We ran MACE-MPA-0 (machine-learned potential) on K3Ag3Bi2 [P-6m2] and found that its average volume per atom is 32.7 A^3/atom.

We ran rev-vdW-DF2 on AlBNP [P-6m2] and found that its average volume per atom is 13.0 A^3/atom.

We ran DFT (PBEsol) on Cd<sub>4</sub>As<sub>2</sub>S [P3m1] (biaxial ε<sub>∥</sub> = -2%, (0001) plane) and found that its average volume per atom is 27.8 A^3/atom.

We ran DFT (LDA) on Sr<sub>2</sub>AsH [P4/mmm] (biaxial ε<sub>∥</sub> = -1%, (001) plane) and found that its average volume per atom is 24.4 A^3/atom.

We ran DFT (r2SCAN) on AsRuO<sub>3</sub> [R3m] (biaxial ε<sub>∥</sub> = +1.6%, (0001) plane) and found that its average volume per atom is 13.4 A^3/atom.

When SnPbCa<sub>2</sub>O<sub>6</sub> [I4/m] is calculated with PET-OMat-S (machine-learned potential), the average volume per atom is 13.8 A^3/atom.

When wurtzite indium antimonide (+0.75% strain applied along the [1-100] axis) is calculated with DFT (r2SCAN), the average volume per atom is 35.4 A^3/atom. In the lab, unstrained InSb (F-43m) shows a volume of 34.12 Å³/atom (diffraction).

When Co2PI [R-3m] is calculated with MACE-MPA-0 (machine-learned potential), the average volume per atom is 16.3 A^3/atom.

When scandium arsenide [F-43m] is calculated with DFT (r2SCAN), the average volume per atom is 28.3 A^3/atom. As measured, ScAs (Fm-3m) has a volume of 20.39 Å³/atom (diffraction).

We ran DFT (PBEsol) on TiCo [P4/mmm] (at 9 GPa) and found that its average volume per atom is 12.1 A^3/atom.

We ran PBE+D3(BJ) on 15R-zinc sulfide (+0.5% strain applied along the [1-100] axis) and found that its average volume per atom is 19.6 A^3/atom. In experiments on unstrained ZnS (15-layer polytype, R3m), the volume is 19.85 Å³/atom (diffraction).

We ran PET-MAD-S 1.6 (machine-learned potential) on Ti2VCN2 [C2/m] (Immm order) and found that its average volume per atom is 9.4 A^3/atom.

We ran SevenNet-0 (machine-learned potential) on Ge<sub>6</sub>O [P-31c] and found that its average volume per atom is 17.4 A^3/atom.

We ran PET-OMAD-S (machine-learned potential) on AuIrLa<sub>2</sub>Si<sub>2</sub> [Imm2] (+1.5% strain applied along the [100] axis) and found that its average volume per atom is 22.1 A^3/atom.

We ran DFT (PBEsol) on rock-salt PbTe [Fm-3m] (+1% biaxial strain in the (001) plane) and found that its average volume per atom is 34.1 A^3/atom. As measured, unstrained PbTe (Fm-3m) has a volume of 33.36 Å³/atom (120 K, diffraction).

We ran PET-MAD-S 1.6 (machine-learned potential) on Zn<sub>3</sub>CdS<sub>3</sub>Se [Pm] (biaxial ε<sub>∥</sub> = +1%, (001) plane) and found that its average volume per atom is 22.0 A^3/atom.